Simulation summary

In experiments on CoB (Pnma), the volume is 7.86 Å³/atom (diffraction). DFT (r2SCAN) gives CoB (space group Pnma) a volume per atom of 8 Å3/atom.

DFT (r2SCAN) gives Mg3ZnO4 (space group Pm-3m) a volume per atom of 9 Å3/atom.

In experiments on YN (Fm-3m), the volume is 14.65 Å³/atom (diffraction). DFT (r2SCAN) predicts that rock-salt YN has a volume per atom of 15 Å3/atom.

DFT (r2SCAN) predicts that Ac2Po3S2 (space group Cmcm) has a volume per atom of 33 Å3/atom.